DFT results

Task: estimate the HSE06 result for rhombohedral VRh<sub>3</sub> (space group #166).
Answer: calculated energy band gap 0.00 eV

Q: What does HSE06 give for hexagonal ZrNbC (space group #189) (on the lattice of ZrWC)?
A: The calculated energy band gap is 0.00 eV.

Q: What does mTASK give for trigonal Ba<sub>2</sub>H<sub>3</sub>Br (space group #164) (+1.5% shear strain between [11-20] and [1-100])?
A: The calculated energy band gap is 5.22 eV.

Q: What does r2SCAN+D3(BJ) give for orthorhombic Sr<sub>2</sub>Ag<sub>2</sub>AsPO<sub>8</sub> (space group #38)?
A: The calculated energy band gap is 2.16 eV.

Task: estimate the r2SCAN result for IrPTe (space group Pca21) (on the lattice of IrAsTe).
Answer: calculated energy band gap 1.01 eV

Task: estimate the MS-PBEl result for monoclinic ordered Zr<sub>0.5</sub>Ti<sub>0.5</sub>O<sub>2</sub> (space group #5) (-3% biaxial strain in the (001) plane).
Answer: calculated energy band gap 2.84 eV
As measured, unstrained Zr0.5Ti0.5O2 (alloy, Pbcn) has a band gap of 3.65 eV (diffuse reflectance at room temperature).

Task: estimate the HSE06 result for Hf5Co (space group P4/mmm).
Answer: calculated energy band gap 0.00 eV

Q: What does HSE06 give for Mg3Au2Ag3 (space group P-62m)?
A: The calculated energy band gap is 0.00 eV.

Q: What does HSE06+SOC give for trigonal InMnGaF<sub>6</sub> (space group #149)?
A: The calculated energy band gap is 4.53 eV.

Task: estimate the HSE12s result for monoclinic K<sub>2</sub>N<sub>2</sub>Cl (space group #12).
Answer: calculated energy band gap 0.00 eV

Q: What does HSE06 give for monoclinic Zr<sub>2</sub>CoSi<sub>2</sub> (space group #12) (+1.6% uniaxial strain along [010])?
A: The calculated energy band gap is 0.00 eV.

Q: What does HSE06 give for Fr2Na3I2Cl3 (space group Cm)?
A: The calculated energy band gap is 4.52 eV.

Task: estimate the HISS result for orthorhombic TaW<sub>3</sub>Ru<sub>2</sub> (space group #65) (on the lattice of TaW3Ag2).
Answer: calculated energy band gap 0.00 eV

Q: What does RS-DDH give for rhombohedral CsO<sub>3</sub>Cl (space group #160)?
A: The calculated energy band gap is 9.11 eV.

Q: What does HSE06 give for monoclinic SrP (space group #12) (remark: doubtful)?
A: The calculated energy band gap is 0.35 eV.

Q: What does DD-RSH-CAM give for triclinic NaGe<sub>2</sub>H<sub>3</sub>O<sub>5</sub> (space group #1)?
A: The calculated energy band gap is 5.79 eV.